Calculations on a F substitutional on O in Ca5ZnO6 (space group C2/m) (site 8j at 0.24 0.34 0.75, in the growth that favours it most) with r2SCAN with HSE06 band edges yield a formation energy with Fermi level in mid gap of -0.04 eV.
Calculations on the (101) surface plane of NbCoB2 (space group Pnma) (top layer 2 Co, then 2 B) with r²SCAN yield a moment within spheres of topmost atoms (Co) of 1.52 μB.
With DD-RSH-CAM, we obtain for a vacancy on the Dy sublattice in DyBi2O4I (space group P4/mmm) (remark: further charges may be stable; 4f levels left out) a transition level above valence band (+1/-3) of 0.61 eV and a transition level below conduction band (+1/-3) of 1.99 eV.
With r²SCAN, we obtain for the (111) surface plane of B2 ScAg (top layer a half layer of Ag, then Sc) a tensile surface stress averaged over directions of 1.3 N/m.
Calculations on the (10-11) surface plane of Ba4RhO6 (space group R-3c) (top layer a half layer of Rh, then 2 O) with r²SCAN yield an outer atoms move out from slab middle (Rh) of -0.27 Å.
Calculations on a neutral vacancy on the As sublattice in monoclinic arsenic(III) selenide (space group P21/c) (site 4e at 0.11 0.18 0.49, As-rich) with r2SCAN+rVV10 (remark: ends as Se on As's site beside a vacancy of Se) yield a defect formation energy of 1.40 eV.
With r2SCAN with HSE06 band edges, we obtain for a Cu self-interstitial in CuNb13O33 (space group C2/m) (remark: further charges may be stable; By its imaginary polar vibration the perfect crystal would distort at 0 K, and these numbers are for the undistorted form) a transition level above valence band (+2/+1) of 1.93 eV and a transition level below conduction band (+2/+1) of 0.04 eV.
Calculations on the (001) surface plane of titania(B) (space group C2/m) (top layer O, then O and Ti2O, from the bulk band edges) with HSE06 yield an ionization energy of 8.20 eV. As measured, TiO2 (P42/mnm) has an ionisation energy of 7.36 eV (single crystal, (001) face, photoelectron spectroscopy).